Calculated properties

the orthorhombic perovskite scandium aluminate (100) surface (7.8 Å thick layer) was studied in HSE, where its computed Eg^dir equals 4.815 eV. Within SCAN, a two-dimensional crystal of In2SiS2Se (P-1, triclinic) (2 monolayers) is found to have a computed Eg^dir of 1.922 eV. K2Ag2GeSe4 (Fddd, orthorhombic) was studied in r²SCAN, where its computed Eg^dir equals 1.540 eV. ferruccite (sodium tetrafluoroborate) (Cmcm, orthorhombic) was studied in HSE06@PBE, where its computed Eg^dir equals 10.84 eV. A two-dimensional crystal of MoSeTe (P6_3mc, hexagonal) (2 monolayers) was studied in rev-vdW-DF2, where its computed Eg^dir equals 0.781 eV. A (0001) slab of calcium oxide (CaO) (P6_3/mmc, hexagonal) (9.5 Å thick layer) was studied in HISS, where its computed Eg^dir equals 4.887 eV. In the lab, bulk CaO (phase not stated) shows a smallest direct gap of 6.88 eV (2 K, at X). Within r²SCAN, the Ca4InSb (101) surface (P4/mmm, tetragonal) (4.3 Å thick layer) is found to have a computed Eg^dir of 0.419 eV. Within HSE, the (100) surface of AuTlS2 (P4/mbm) (14.8 Å film) is found to have a computed Eg^dir of 1.508 eV. Within sX-LDA, the Pb2HgO2Cl2 (010) surface (C2/m, monoclinic) (5.8 Å thick layer) is found to have a computed Eg^dir of 3.182 eV. the Ge3Se2Te (010) surface (P2_1/m, monoclinic) (6.1 Å thick layer) was studied in HSE, where its computed Eg^dir equals 0.997 eV. Ra2TeF2 (I4/mmm) was studied in HSE12s, where its computed Eg^dir equals 3.306 eV. the Pb2SeTe (010) surface (Pmn2_1, orthorhombic) (12.6 Å thick layer) was studied in HSE (remark: doubtful: the cells may differ in a second way, such as a distortion that only some of them made, so their differences needn't come from the stated change), where its computed Eg^dir equals 1.149 eV. Measurements on bulk PbSe0.5Te0.5 (alloy, Fm-3m) find a band gap of 0.3 eV (300 K, optical gap).